Computed values

Within PET-OMat-S (machine-learned potential), ZnCdSi2O6 (Cm) (biaxial ε∥ = +0.75%, (010) plane) is found to have a volume per atom of 10.1 Å3/atom.
Within GW (G0W0@LDA), wurtzite LiCl (biaxial ε∥ = -2.4%, (0001) plane) is found to have a calculated min. direct gap of 8.976 eV. When unstrained LiCl (Fm-3m) is measured, the band gap is 9.4 eV.
Within PBE+U, BaVGe2O7 (Cmcm) is found to have a lattice parameter a of 5.577 Å, a cell parameter along the b axis of 16.08 Å and a c of 7.410 Å.
strontium titanium lead oxide (Sr2TiPbO6) (Amm2) (under 12 GPa pressure) was studied in HSEsol, where its calculated min. direct gap equals 3.383 eV.
Within SevenNet-l3i5 (machine-learned potential), Al5PAs3Sb (R3m) is found to have a single-crystal elastic constant C44 of 26.71 GPa, a VRH Poisson's ratio of 0.293, a Vickers hardness (empirical model) of 4.488 GPa, a vL (polycrystal) of 5.374 km/s, a shear sound speed (polycrystalline) of 2.908 km/s and a θD from elastic constants of 334.0 K.
Within LAK, intermetallic MoVAl (I4mm) is found to have a D(E) averaged from about 0.2 eV below to about 0.2 eV above EF of 0.453 states/eV per atom and an average vF of 3.083 10⁵ m/s.
Within rigid-ion Morse (force field), cubic SrTiO3 (Pm-3m) (+1% [111] uniaxial strain) is found to have a volume per atom of 12.1 Å3/atom. Experimentally, unstrained SrTiO3 (Pm-3m) has a volume of 11.91 Å³/atom (diffraction).
Mg2SnGeO6 (R3) was studied in PBE, where its effective mass of electrons equals 0.30 m_e.
ZrWGe (P3m1) was studied in PBE, where its volume per atom equals 18.9 Å3/atom.
cadmium zinc telluride (CdZn3Te4) (P3m1) was studied in PBE, where its direction-averaged hole mass mh (harmonic mean) equals 0.214 m_e.
Within rVV10, Pb4NF4Cl (Cm) is found to have a softest optical mode frequency at q = 0 (negative if unstable) of 14.40 1/cm.
iridium platinum nickel silicide (IrPt2NiSi4) (Pm) (biaxial ε∥ = +0.5%, (010) plane) was studied in PBEsol, where its longest Pt–neighbour distance in the first coordination sphere equals 2.907 Å and its out-of-plane strain ε⊥ for the (010) orientation equals -0.630 %.
Within rVV10, niobium sulfide (NbS2) (P63/mmc) (with the lattice vectors of NbSe2) is found to have a bulk modulus K of 21 GPa. In experiments on NbS2 (3-layer polytype, R3m), the bulk modulus is 57 GPa (powder X-ray diffraction in a diamond anvil cell to 14 GPa).
hafnium molybdenum oxide (HfMoO5) (Pm) (-3% [100] uniaxial strain) was studied in PBE, where its calculated Eg equals 0.30 eV.
Within PBE+D3(BJ), Ti2S2TeSe (P3m1) is found to have a volume per atom of 20.6 Å3/atom.
Within PBEsol, intermetallic PdPt3 (Pm-3m) is found to have a bulk modulus K of 270 GPa.
Within GFN1-xTB (tight binding), NbMoS3Se (P3m1) (-1.2% biaxial strain in the (10-10) plane) is found to have a D(E) averaged from about 0.2 eV below to about 0.2 eV above EF of 0.779 states/eV per atom, a strain energy of 1.903 meV/atom and a direction-averaged in-plane stress σip (positive for tension) of -1.568 GPa.
Within HSE03, a free-standing 2D crystal of tin platinum telluride (SnPtTe4) (isotropic in-plane strain of +2.4%) is found to have a calculated Eg of 0.25 eV.
Within PBE+U, intermetallic GdCdBi2 (P6/mmm) is found to have a ΔHf of -0.33 eV per atom.
Within PBEsol, Zr3GeO8 (Amm2) is found to have an effective mass of electrons of 0.75 m_e.
TiSi3C4 (P3m1) (biaxial ε∥ = -0.8%, (0001) plane) was studied in PBEsol, where its strain energy equals 2.207 meV/atom and its direction-averaged in-plane stress σip (positive for tension) equals -4.093 GPa.
Within r2SCAN, molybdenum chromium oxide (MoCrO6) (Amm2) (biaxial ε∥ = +1.5%, (001) plane) is found to have a volume per atom of 14.3 Å3/atom.
Within PBE, hexagonal close-packed Re (remark: without LO-TO splitting) is found to have a top zone-centre optical mode of 115 1/cm.
Within PBE+D3(BJ), VTi2S2Se4 (C2/m) (on the lattice of VSn2S2Se4) is found to have a D(E) averaged from about 0.2 eV below to about 0.2 eV above EF of 0.656 states/eV per atom, a spin polarization around the Fermi energy of 71.56 % and a largest local magnetic moment (spin contribution) of 1.377 μB.